DFT results

ordered In0.75Al0.25P (space group I-42m) was studied in first-order quasi-harmonic phonons in HSE06 (with r2SCAN's k-mesh correction), where its volume at 300 K with vibrations by HSE06 equals 24.38 Å³ per atom and its share of the positive part of the expansion at 300 K that modes with a negative Grüneisen parameter cancel, by HSE06 equals 14 %.
Ga3AlN4 (space group Pm) was studied in first-order quasi-harmonic phonons in HSE06 (with r2SCAN's k-mesh correction), where its volume at 300 K with vibrations by HSE06 equals 11.21 Å³ per atom and its share of the positive part of the expansion at 300 K that modes with a negative Grüneisen parameter cancel, by HSE06 equals 0.00 %.
Within first-order quasi-harmonic phonons in HSE06 (with r2SCAN's k-mesh correction), scheelite-type barium molybdate(VI) (space group I4_1/a) is found to have a volume at 300 K with vibrations by HSE06 of 17.12 Å³ per atom and a share of the positive part of the expansion at 300 K that modes with a negative Grüneisen parameter cancel, by HSE06 of 0.00 %. As measured, it has a volume of 16.67 Å³/atom (298 K, diffraction).